DFT results

Q: What does DFT-PBEsol give for In$_{2}$Ni$_{3}$Pd$_{2}$ (space group C2/m) (+4.5% [100]/[010] shear strain)?
A: The electronic DOS in a window of about ±0.2 eV centered on the Fermi energy is 0.708 states/eV per atom, the E$_{strained}$ − E$_{unstrained}$ is 6.051 meV per atom and the shear stress is 3.082 GPa.

Q: What does mBJ give for TaHfAlO$_{6}$ (space group P4$_{2}$nm)?
A: The directional harmonic mean hole mass ⟨1/m$_{h}$*⟩⁻¹ is 1.998 m_0.

Q: What does optB88-vdW give for PtNbS$_{4}$ (space group P2/m)?
A: The theoretical E$_{g}$ is 0.00 eV.

Task: estimate the DFT (r2SCAN) result for HgCd$_{2}$Se$_{2}$Te (space group Cm).
Answer: average volume per atom 31.1 Å^3/atom

Q: What does PET-OMAD-S (machine-learned potential) give for Al$_{4}$Pd$_{2}$CaSrSi$_{2}$ (space group C2)?
A: The bulk modulus is 82 GPa.

Task: estimate the DFT (r2SCAN) result for Cu$_{4}$Co$_{5}$Ge$_{2}$Sb (space group P3m1).
Answer: electronic DOS in a window of about ±0.4 eV centered on the Fermi energy 0.607 states/eV per atom, spin polarization ratio near the Fermi energy -52.58 % and largest local magnetic moment (spin contribution) 1.791 Bohr magnetons

Task: estimate the PET-OMAD-S (machine-learned potential) result for PdZr$_{3}$Hf$_{3}$Sb$_{2}$ (space group P$\bar{6}$2m).
Answer: isotropic shear modulus μ (Hill approximation) 56.23 GPa, VRH-averaged elastic modulus E 145.1 GPa, C$_{11}$ 194.6 GPa, C$_{12}$ 76.81 GPa, C$_{13}$ 88.38 GPa and C$_{33}$ 145.7 GPa

Task: estimate the PBEsol+DMFT result for Ag$_{3}$Co$_{2}$ (space group R$\bar{3}$m).
Answer: maximum long-time d-shell magnetic moment in the paramagnetic phase 1.704 Bohr magnetons and highest instantaneous on-site magnetic moment of the d electrons 1.894 Bohr magnetons

Q: What does PBEsol+D3(BJ) give for SnCdZn$_{5}$O$_{8}$ (space group Immm)?
A: The formation energy per atom is -1.46 eV/atom.

Q: What does EAM (force field) give for AgPtAu6 (space group I4/mmm)?
A: The average volume per atom is 16.6 Å^3/atom.

Q: What does rVV10 give for elemental fluorine (space group R$\bar{3}$m) (at 6 gigapascals) (remark: doubtful: two programs disagree under rVV10)?
A: The electron effective mass is 1.10 m_0.

Q: What does hybrid DFT (HSE06) give for strontium monoaluminate (space group P2$_{1}$) (biaxial ε$_{∥}$ = -1.5%, (100) plane)?
A: The theoretical E$_{g}$ is 6.05 eV.
As measured, unstrained SrAl2O4 (P21) has a band gap of 6.5 eV.

Q: What does DFT-PBEsol give for Bi$_{3}$FeO$_{7}$ (space group C222$_{1}$) (remark: not the ground state)?
A: The formation energy per atom is -1.19 eV/atom.

Task: estimate the DFT (r2SCAN) result for Ti$_{2}$ZrHfO$_{8}$ (space group Cm) (biaxial ε$_{∥}$ = -0.8%, (001) plane).
Answer: longest Zr bond length in the first coordination shell 2.141 Å and (001) out-of-plane strain 0.773 %

Task: estimate the DFT (r2SCAN) result for Pd2ScTe3 (space group P-3m1).
Answer: electronic DOS in a window of about ±0.4 eV centered on the Fermi energy 0.507 states/eV per atom

Task: estimate the DFT (r2SCAN) result for Ga$_{4}$Ti$_{3}$ (space group Immm).
Answer: electronic DOS in a window of about ±0.2 eV centered on the Fermi energy 0.488 states/eV per atom

Q: What does PET-OMat-S (machine-learned potential) give for Sn$_{3}$Au$_{3}$CuAg (space group P3m1) (remark: without LO-TO splitting)?
A: The highest Γ-point phonon frequency is 204 cm-1.

Q: What does DFT (r2SCAN) give for MnAu6Ag2 (space group C2/m) (+2.4% biaxial strain in the (100) plane, other dimensions held)?
A: The electronic DOS in a window of about ±0.2 eV centered on the Fermi energy is 0.285 states/eV per atom, the spin polarization ratio near the Fermi energy is 2.33 %, the largest local magnetic moment (spin contribution) is 4.471 Bohr magnetons, the E$_{strained}$ − E$_{unstrained}$ is 16.60 meV per atom and the mean in-plane normal stress in the tension-positive convention is 5.976 GPa.

Task: estimate the DFT (LDA) result for SnTi$_{2}$S$_{3}$Se$_{3}$ (space group P3m1) (-1.5% [1$\bar{1}$00] uniaxial strain).
Answer: electronic DOS in a window of about ±0.2 eV centered on the Fermi energy 0.192 states/eV per atom

Task: estimate the HSE06+D3 result for thiourea (CH4N2S) (space group Pnma) (at 8 GPa).
Answer: longest C bond length in the first coordination shell 1.320 Å and volume strain ε$_{V}$ -26.60 %

Q: What does EAM (force field) give for Mo$_{5}$W$_{4}$Al (space group P4/mmm)?
A: The average volume per atom is 16.0 Å^3/atom.

Task: estimate the PET-MAD-S 1.6+D3(BJ) (machine-learned potential) result for LaClAt$_{2}$ (space group R3m) (biaxial ε$_{∥}$ = +3%, (0001) plane).
Answer: average volume per atom 41.4 Å^3/atom

Q: What does DFT (r2SCAN) give for CdMgCa$_{2}$Sr$_{2}$P$_{4}$ (space group Cm) (+2% [100] uniaxial strain)?
A: The average volume per atom is 25.2 Å^3/atom.

Task: estimate the DFT-PBEsol result for As$_{2}$SeSBr$_{2}$ (space group Pm).
Answer: directional harmonic mean hole mass ⟨1/m$_{h}$*⟩⁻¹ 1.040 m_0

Task: estimate the rev-vdW-DF2 result for GaIn$_{3}$Se$_{3}$S (space group Cm) (biaxial ε$_{∥}$ = -2%, (100) plane).
Answer: directional harmonic mean hole mass ⟨1/m$_{h}$*⟩⁻¹ 0.215 m_0, E$_{strained}$ − E$_{unstrained}$ 6.160 meV per atom and mean in-plane normal stress in the tension-positive convention -1.782 GPa

Q: What does DFT (r2SCAN) give for Ag2Cr2SnS6 (space group C2/c)?
A: The average volume per atom is 22.2 Å^3/atom.

Q: What does DFT (r2SCAN) give for Co2C (space group Pnnm) (-0.75% uniaxial strain along [100])?
A: The E$_{strained}$ − E$_{unstrained}$ is 0.360 meV per atom and the uniaxial stress σ (positive in tension) is -1.703 GPa.

Q: What does BLYP give for Al$_{12}$Rh$_{3}$Ir (space group Imm2) (+1.8% [100]/[001] shear strain)?
A: The electronic DOS in a window of about ±0.4 eV centered on the Fermi energy is 0.209 states/eV per atom.

Task: estimate the DFT-PBEsol result for TiSc$_{4}$Se$_{3}$ (space group Cmmm) (remark: not the ground state).
Answer: softest optical mode frequency at q = 0 (negative if unstable) -70.05 cm-1

Q: What does hybrid DFT (HSE06) give for MnNiSe2O8 (space group P-3m1) (remark: not the ground state)?
A: The average volume per atom is 12.9 Å^3/atom.

Q: What does DFT (r2SCAN) give for In$_{2}$Ca$_{3}$O$_{6}$ (space group I4/mmm)?
A: The lowest photon energy hν with α ≥ 10 μm⁻¹ is 4.335 eV, the reflectivity at 589 nm is 12.01 %, the optical constant n at 589 nm is 2.061, the imaginary refractive index (589 nm) is 0.000, the optical constant n at 193 nm is 2.389 and the imaginary refractive index (193 nm) is 0.901.

Q: What does DFT (r2SCAN) give for SnTi$_{4}$SiC$_{2}$ (space group P$\bar{6}$m2) (-0.5% [11$\bar{2}$0] uniaxial strain)?
A: The average transverse strain is 0.111 %.